First-principles data

| Crystal | Space group | Functional | Remark | Result | experiment |
|---|---|---|---|---|---|
| K₂BaGe₂Te₂O₁₂ | P3̄, trigonal | HSE06+D3 | - | computed Eg (direct) 5.30 eV; calculated density 4.92 g cm⁻³; signed distance to the hull of all other phases (positive above) 74 meV per atom | - |
| 2H-WSe₂ | - | HSE | - | computed Eg (direct) 1.91 eV | smallest direct gap = 1.62 eV (spectroscopic ellipsometry) |
| LaSBr | Pnma, orthorhombic | HSE | - | computed Eg (direct) 3.66 eV | - |
| SmTeBr | Pnma, orthorhombic | r²SCAN | 4f levels left out | computed Eg (direct) 0.96 eV | - |
| BiI₃ | Pnma, orthorhombic | HSE | - | computed Eg (direct) 2.55 eV | BiI3 (R-3): smallest direct gap = 1.96 eV (single crystal, spectroscopic ellipsometry) |
| KNa2NbO4 | I-42m | HSE | - | computed Eg (direct) 6.17 eV | - |
| Sr₂La₂P₃H | R3̄m, rhombohedral | HSE | - | computed Eg (direct) 1.15 eV; calculated density 4.19 g cm⁻³; signed distance to the hull of all other phases (positive above) 55 meV per atom | - |
| HoTiTaO6 | Pna21 | r²SCAN | 4f levels left out | computed Eg (direct) 3.75 eV | - |
| Ba2AcTaO6 | R3 | HSE | - | computed Eg (direct) 5.70 eV; calculated density 7.37 g cm⁻³ | - |
| CsLiHfZrS₅ | Cm, monoclinic | HSE | - | computed Eg (direct) 2.70 eV; computed SOC-corrected band gap 2.47 eV | - |
| KClF2 | P4/mmm | HSE | - | computed Eg (direct) 4.56 eV; calculated density 2.29 g cm⁻³; signed distance to the hull of all other phases (positive above) 56 meV per atom | - |
| LiSbTeO6 | P312 | HSE | - | computed Eg (direct) 4.28 eV | - |
| Tl₂IBr | Fm3̄m, cubic | HSE | - | computed Eg (direct) 2.35 eV | - |
| Cs₂NiH₆ | P3̄m1, trigonal | HSE | - | computed Eg (direct) 4.06 eV | - |
| Li₂PbSe₂ | P3̄m1, trigonal | HSE | - | computed Eg (direct) 2.16 eV | - |
| ZrO₂ | Pnma, orthorhombic | r2SCAN+rVV10 | - | computed Eg (direct) 4.78 eV | ZrO2 (monoclinic, P21/c): smallest direct gap = 5.3 eV (electron energy loss spectroscopy) |